Computed values

crystal  space group  case  method  remark  result  measured
Cr2Ga  I4/mmm  on the lattice of Cr2Al  PBEsol  without LO-TO splitting  highest phonon wavenumber at q = 0 (without LO–TO splitting) 369 cm^-1  -
ScBN2  No. 33  -  PBE  -  theoretical band-gap energy 1.82 eV  -
Ta2SiGe  Pmmm  -  PET-OMat-S (machine-learned potential)  -  lowest ω_opt(Γ) (< 0 if imaginary) -98.33 cm^-1  -
AgInMo2O8  No. 82  at 5 GPa  PBEsol  -  theoretical Eg^dir 0.778 eV  -
MgO  No. 225  -  SCAN  -  average volume per atom 9.3 Å³ per atom  volume 9.33 Å³/atom (298 K, diffraction)
MoTe2  -  sheet  r2SCAN  -  E_vac − E_CBM 3.95 eV  -
Sc3Ga2N5  No. 139  +1% biaxial strain in the (100) plane  PBEsol  -  c 21.69 Å; density ρ 5.332 g/cm^3; nearest-neighbor distance averaged over all atoms 2.106 Å; shortest bond length from Ga to its first coordination sphere 2.005 Å; longest Ga bond length in the first coordination shell 2.225 Å; out-of-plane strain ε⊥ for the (100) orientation -0.510 %  -
Fe2Co3Ag3  No. 99  -  r2SCAN  -  average volume per atom 13.8 Å³ per atom  -